Crystal & Symmetry & System & measured & Theory & Remark & Result \\
\hline
Nb2C & P-3m1 & -1.5% uniaxial strain along [11-20] & unstrained NbC0.5 (alloy, orthorhombic): band gap = 0 eV (a metal, no gap) & DFT-PBEsol & - & calculated E$_{g}$ 0.0 eV \\
nickel bromide (NiBr$_{2}$) & - & nanosheet & - & TPSS & - & largest atomic spin magnetic moment 1.432 μB \\
CuAu-ordered In$_{0.5}$Ga$_{0.5}$Sb & P-4m2 & - & - & DFT-PBEsol & doubtful & G$_{Hill}$ 22.55 GPa; E$_{Hill}$ 58.27 GPa; elastic modulus C$_{11}$ 76.71 GPa; elastic modulus C$_{12}$ 27.31 GPa; elastic modulus C$_{13}$ 35.38 GPa; elastic modulus C$_{33}$ 70.28 GPa \\
Mn$_{3}$PtAu$_{2}$Sb$_{3}$ & P3m1 & using the Mn$_{3}$PtNi$_{2}$Sb$_{3}$ cell parameters & - & DFT-PBEsol & - & magnetization M 1.4 μB per atom \\
ordered Sn$_{0.5}$Si$_{0.5}$C & P-4m2 & +1.6% [100] uniaxial strain, lateral dimensions fixed & - & PET-MAD-S 1.6 (machine-learned potential) & - & ΔE vs. the undeformed cell 3.828 meV atom⁻¹; stress along the uniaxial loading direction (positive for tension) 5.848 GPa \\
zinc-blende GaAs & F-43m & +2% uniaxial strain along [111], other dimensions held & unstrained GaAs (F-43m): highest zone-centre phonon = 269 cm⁻¹ (far-infrared ellipsometry) & MACE-MPA-0 (machine-learned potential) & without LO-TO splitting & top zone-centre optical mode 242 cm^-1 \\
cubic lithium bismuthide & Fm-3m & -2.25% uniaxial strain parallel to [111] & - & PBE+D3(BJ) & - & wavenumber of the lowest-lying optical phonon at the Brillouin zone centre (negative if imaginary) 209.5 cm^-1 \\
Rb2Mn3SnO9 & P63/m & - & - & PBE+U & - & E$_{form}$ -1.8 eV/atom \\
zirconium monosulfide (ZrS) & P4/nmm & +1% equibiaxial strain in (100) & - & DFT-r2SCAN & - & DOS within ~0.2 eV of E$_{F}$ 0.630 states/eV per atom; mean Fermi velocity ⟨v$_{F}$⟩ 4.948 10⁵ m/s; ΔE vs. the undeformed cell 1.427 meV atom⁻¹; mean in-plane normal stress in the tension-positive convention 1.255 GPa \\
cadmium telluride (CdTe) & P6$_{4}$22 & - & CdTe (zincblende, F-43m): band gap = 1.56 eV (300 K) & HSE06@PBE & - & calculated E$_{g}$ 0.8 eV \\
Zn5S4Se & R3m & +2% uniaxial strain along [0001], other dimensions held & - & DFT-PBEsol & - & ΔE vs. the undeformed cell 3.129 meV atom⁻¹; stress along the uniaxial loading direction (positive for tension) 2.718 GPa \\
ordered InGa$_{0.5}$Al$_{0.5}$S$_{3}$ & P-6m2 & - & - & PBE+D3 & doubtful: it includes the strain energy of another functional's geometry & E$_{form}$ -0.7 eV/atom \\
Eu$_{2}$Cu$_{3}$P$_{4}$ & Ibam & - & - & PBE+U & - & mean atomic volume 18 Å3/atom \\
Ta$_{5}$MoN$_{6}$ & P-6m2 & (0001)-plane biaxial strain: +2.4%, cell clamped out of plane & - & PET-MAD-S 1.6 (machine-learned potential) & - & ΔE vs. the undeformed cell 24.76 meV atom⁻¹; mean in-plane normal stress in the tension-positive convention 15.04 GPa \\
CuTaO$_{3}$ & R-3c & - & - & DFT-PBE & - & G$_{Hill}$ 62.33 GPa; E$_{Hill}$ 170.1 GPa; maximum zone-centre vibrational frequency of the computational cell 813.1 cm^-1; Poisson's ratio (Voigt–Reuss–Hill average) 0.364; longitudinal wave speed c$_{L}$ in a polycrystal 5.823 km/s; polycrystalline transverse sound velocity 2.693 km/s \\
AlTaO4 & P-4m2 & - & AlTaO4 (C2/m): volume = 11.73 Å³/atom (diffraction) & PET-OMat-S (machine-learned potential) & - & mean atomic volume 10 Å3/atom \\